* Rb₂ScSbSe₄ (P2/m): hybrid DFT (HSE06) computed direct gap E_g,dir 1.953 eV
* Ag₃GeS₄ (Pmn2₁), uniaxial strain ∥ [001]: +2%: hybrid DFT (HSE06) electronic density of states near the Fermi level (within about 0.4 eV) 0.466 states/eV per atom
* Ga₂In₂P₃As (Cmm2), Cmm2 ordering: DFT-PBEsol average volume per atom 23.3 Å3/atom
* ScB3N4 (Amm2), Imm2 order: DFT (LDA) average volume per atom 7.8 Å3/atom
* B1 USb: PET-OMat-S (machine-learned potential) average volume per atom 30.1 Å3/atom; vs experiment: volume = 29.45 Å³/atom (diffraction)
* Cd₅HgO₆ (C2/m): DFT (r2SCAN) average volume per atom 13.4 Å3/atom
* Cd₃Zn₃SSe₅ (P3m1): WC computed bandgap energy 0.52 eV
* Ti₅Cu₆Al (Immm), (010) in-plane biaxial strain of +1.6%, no out-of-plane cell relaxation: hybrid DFT (HSE06) electronic density of states near the Fermi level (within about 0.4 eV) 0.460 states/eV per atom, spin polarization P close to the Fermi level -4.25 %, largest local magnetic moment (spin contribution) 1.135 μ_B
* MgTa₄InC₂ (P6̄m2): PET-OMat-S (machine-learned potential) C44 79.02 GPa, Voigt-Reuss-Hill Poisson ratio ν_VRH 0.240, longitudinal acoustic velocity (polycrystalline average) 4.713 km s⁻¹, aggregate shear-wave velocity V_S 2.756 km s⁻¹, Debye temperature derived from elastic moduli 361.7 K
* Cu₂GeSSe₂ (Cmc2₁): r2SCAN0 computed bandgap energy 1.98 eV
* Pb₂Cd₃S₄Se (R3m): hybrid DFT (HSE06) computed direct gap E_g,dir 1.740 eV
* Lu₂SiSe (R3̄m): PET-OMat-S (machine-learned potential) bulk modulus B 69 GPa
* NbW₇ (P4/mmm), uniaxial strain ∥ [110]: +1.2%: PBEsol+DMFT computed bandgap energy 0.00 eV
* RhPdNi2Ge2 (P4mm), -0.75% uniaxial strain along [100]: DFT (r2SCAN) computed bandgap energy 0.00 eV
* Cd4Mg3S2Se5 (R3m), +1.2% biaxial strain in the (11-20) plane: hybrid DFT (HSE06) computed direct gap E_g,dir 1.160 eV, strain energy E_s 2.257 meV/atom, mean biaxial stress (tension positive) 1.454 GPa
* Ti₅TaCo₆ (Cmmm): EAM (force field) bulk modulus B 136 GPa